DFT results

HSE06 predicts that MgHf2O5 (Imm2) has a computed band gap of 5.40 eV.
r2SCAN predicts that Y3Zr7Si8 (P1) has a volume of 19.8 Å³ per atom.
r2SCAN+U predicts that Cs2CuFeF6 (I4/mmm) has a computed band gap of 1.08 eV.
r2SCAN+rVV10 gives lanthanum magnesium beryllium oxide (La₂MgBe₂O₆) (R3̄m) a formation energy of -3.20 eV per atom.
PBE predicts that GeMnTe₃ (R3̄) has a volume of 29.2 Å³ per atom.
HSE06 predicts that potassium thallium sulfide (KTlS₂) (I4/mcm) has a magnetic moment of 0.00 μB per atom.
PBE gives titanium niobium molybdenum nitride (TiNb₂MoN₄) (R3̄m) a density of 7.73 g/cm³, an energy above competing phases of 32 meV/atom, a cohesive energy of 6.90 eV/atom and a states at Fermi level of 0.44 per eV per atom.
r2SCAN gives the Ca-Cu-In compound CaCu₂In (Fm3̄m) a volume of 18.3 Å³ per atom.
r2SCAN gives F₂MnNa₂O₄S (P1̄) an energy above competing phases of 8 meV/atom.
PBE predicts that simple cubic phosphorus has a magnetic moment of 0.00 μB per atom.
r2SCAN+rVV10 predicts that sodium lanthanum bismuth sulfide (Na₂LaBiS₄) (C2) has a magnetic moment of 0.00 μB per atom.
r2SCAN+U predicts that F₂Li₃MnO₃Sc (P3m1) has a density of 3.41 g/cm³ and an energy above competing phases of 64 meV/atom.
PBE gives manganese cobalt nickel antimonide (Mn₂CoNiSb₂) (P4̄m2) a computed band gap of 0.00 eV.
r2SCAN gives calcium aluminum germanide (CaAl₂Ge₂) (P3̄m1) a volume of 21.5 Å³ per atom. Measurements on it find a volume of 21.68 Å³/atom (293 K, diffraction).
r2SCAN gives barium bismuth antimonide (BaBiSb) (P2₁/m) a density of 6.93 g/cm³, an energy above competing phases of 13 meV/atom, a cohesive energy of 3.13 eV/atom and a states at Fermi level of 0.15 per eV per atom.
HSEsol predicts that cristobalite-like GeSe2 (I-42d) has a magnetic moment of 0.00 μB per atom.
PBEsol+DMFT at 600 K predicts that strontium copper oxychloride (I4/mmm) (double counting: following, kelvin: 600) has a magnetic ions' share of the states at the poorer edge of the gap by DMFT, taken as 0 if there is no gap or a wide band sets it of 60 %.
the RPA on formation and cohesion (on PBEsol's orbitals) gives potassium lithium rhodium fluoride (K₂LiRhF₆) (Fm3̄m) a cohesive energy by the RPA of 3.76 eV per atom and a formation energy by the RPA of -2.55 eV per atom.
HSE06 gives β-erbium disilicate (remark: 4f levels left out) a computed least direct gap of 6.70 eV.
PBE gives defect chalcopyrite manganese gallium selenide a magnetic moment of 0.00 μB per atom.
G0W0@r2SCAN gives LiTiPtGa (F-43m) (start: r²SCAN) a least direct gap by G0W0 from r2SCAN of 1.82 eV and an excess of the least direct gap over the band gap by G0W0 from r2SCAN of 0.45 eV.
r2SCAN+U predicts that iron(II) oxide (Ama2) has a magnetic moment of 0.00 μB per atom.
G0W0@r2SCAN, before the exciton predicts that CsMgPO4 (P21/c) has a computed band gap by G0W0, before the exciton of 8.14 eV.
PBE predicts that manganese rhodium boride (Mn₃RhB) (P4mm) has a largest atomic moment of 2.35 μB, a magnetisation of 0.00 T and a size of the spin polarisation at Fermi level of 0.0 %.
r2SCAN gives K₃O₄Sb (Pmn2₁) a computed least direct gap of 3.34 eV.
HSE06 predicts that ordered PbTe₀.₇₅Se₀.₂₅ (R3m) has a computed least direct gap of 0.74 eV.
r2SCAN+U+rVV10 gives MnScAlO4 (R3m) a formation energy of -3.15 eV per atom.
the RPA on formation and cohesion (on PBEsol's orbitals) gives barium aluminum germanide (BaAl₂Ge₂) (P3̄m1) a formation energy by the RPA of -0.47 eV per atom and a cohesive energy by the RPA of 3.57 eV per atom.
PBEsol gives barium niobium oxide (Ba₃Nb₄O₁₂) (P4/mmm) a magnetic moment of 0.00 μB per atom.
r2SCAN gives CoBeSi (I4mm) a largest atomic moment of 0.65 μB, a magnetisation of 0.00 T, a size of the spin polarisation at Fermi level of 0.0 % and a lead of parallel spins over the best other order of -10 meV per magnetic atom.
r2SCAN+rVV10 predicts that magnesium aluminum selenide (MgAl₂Se₄) (R3̄m) has a density of 3.90 g/cm³, an energy above competing phases of 23 meV/atom and a cohesive energy of 4.00 eV/atom.
r2SCAN+U gives barium gadolinium uranium oxide (Ba₂GdUO₆) (Fm3̄m) (remark: the magnetic order is undecided) a magnetic moment of 0.80 μB per atom.